## orthorhombic B<sub>14</sub>Se<sub>5</sub> (space group Cmcm, orthorhombic)
hybrid DFT (HSE06) results
calculated electronic band gap: 2.9 eV

## trigonal MoLa<sub>2</sub>O<sub>6</sub> (space group P-3m1, trigonal)
hybrid DFT (HSE06) results
calculated electronic band gap: 3.5 eV
experiment: MoLa2O6 (I-42m): band gap 3.65 eV (powder, absorption edge from reflection spectrum)

## V2AuGe (space group I4/mmm)
DFT (r2SCAN) results
calculated electronic band gap: 0.0 eV

## MoMn3As3 (space group P4/nmm)
r²SCAN+rVV10 results
calculated electronic band gap: 0.0 eV

## triclinic SrO<sub>2</sub> (space group P1, triclinic)
r²SCANh results
calculated electronic band gap: 4.6 eV

## monoclinic KCs<sub>5</sub>AsI<sub>3</sub> (space group P2<sub>1</sub>/c, monoclinic)
DFT (r2SCAN) results
calculated electronic band gap: 0.3 eV

## rock-salt CsH (space group Fm-3m)
hybrid DFT (HSE06) results
calculated electronic band gap: 3.2 eV
experiment: band gap 4.4 eV (at zero pressure)

## rhombohedral La<sub>2</sub>Ca<sub>5</sub>O<sub>6</sub> (space group R-3m, rhombohedral)
r²SCAN0 results
calculated electronic band gap: 0.7 eV

## Cs5Au5HgBi4 (space group P2/m)
DFT (r2SCAN) results
calculated electronic band gap: 1.1 eV

## orthorhombic TaLu<sub>2</sub>LiO<sub>6</sub> (space group Pmn2<sub>1</sub>, orthorhombic)
an optimally tuned hybrid with spin-orbit coupling results
calculated electronic band gap: 6.8 eV

## monoclinic SiO<sub>2</sub> (space group C2, monoclinic)
hybrid DFT (HSE06) results
calculated electronic band gap: 7.7 eV
experiment: SiO2 (amorphous, fused silica): band gap 9.0 eV (298 K)

## triclinic ZrC<sub>2</sub>O<sub>5</sub> (space group P-1, triclinic)
HSE06+D3 results
calculated electronic band gap: 0.0 eV

## tetragonal AlBe<sub>2</sub>LiO<sub>4</sub> (space group I-4, tetragonal)
hybrid DFT (HSE06) results
calculated electronic band gap: 7.8 eV

## tetragonal ZnCu<sub>2</sub>O<sub>4</sub> (space group I4<sub>1</sub>/a, tetragonal)
hybrid DFT (HSE06) results
calculated electronic band gap: 2.0 eV

## cubic Ti<sub>3</sub>Si (space group Pm-3n, cubic)
DFT (r2SCAN) results
calculated electronic band gap: 0.0 eV

## Si3O4N2H2 (space group I-42d)
hybrid DFT (HSE06) results
calculated electronic band gap: 5.8 eV

## tetragonal AlFeCu<sub>2</sub>Se<sub>4</sub> (space group I-42m, tetragonal)
hybrid DFT (HSE06) results
calculated electronic band gap: 1.2 eV

## monoclinic Nb<sub>5</sub>Ru<sub>3</sub>Cd<sub>8</sub>O<sub>28</sub> (space group C2, monoclinic)
hybrid DFT (HSE06) results
calculated electronic band gap: 1.9 eV

## LiMn2Fe3O8 (space group P43212)
r²SCAN+U results
calculated electronic band gap: 1.0 eV

## rhombohedral TiAl<sub>4</sub>O<sub>8</sub> (space group R-3m, rhombohedral)
hybrid DFT (HSE06) results
calculated electronic band gap: 3.1 eV

## hexagonal GaBa<sub>3</sub>Na<sub>3</sub>As<sub>4</sub> (space group P6<sub>3</sub>mc, hexagonal)
DFT (r2SCAN) results
calculated electronic band gap: 0.7 eV

## monoclinic BeAs<sub>2</sub>O<sub>6</sub> (space group C2, monoclinic)
hybrid DFT (HSE06) results
calculated electronic band gap: 5.3 eV

## tetragonal Th<sub>3</sub>SbAs<sub>3</sub> (space group P4/nmm, tetragonal)
hybrid DFT (HSE06) results
calculated electronic band gap: 0.0 eV

## hexagonal TcBaO<sub>3</sub> (space group P6<sub>3</sub>/mmc, hexagonal)
hybrid DFT (HSE06) results
calculated electronic band gap: 3.0 eV